Calculated properties

At the DD-RSH-CAM level, HgI (space group I4/mmm) (P = 1 GPa) shows a computed band gap of 2.15 eV. Experiment gives HgI (I4/mmm) a band gap of 2.37 eV (at 300 K, by optical absorption, on a single crystal).
According to r2SCAN+D3(BJ), C50H48N6S2 (space group P-1) (remark: doubtful: the cell isn't fully relaxed) has a computed band gap of 0.97 eV.
At the HSE06+D3(BJ) level, V2ReS6 (space group Cm) (uniaxial strain ∥ [010]: +1.5%, transverse dimensions constant) shows a computed band gap of 0.00 eV.
At the HSE06+D3 level, C8H6N2O2S4 (space group P-1) (P = 1 GPa) shows a computed band gap of 1.83 eV.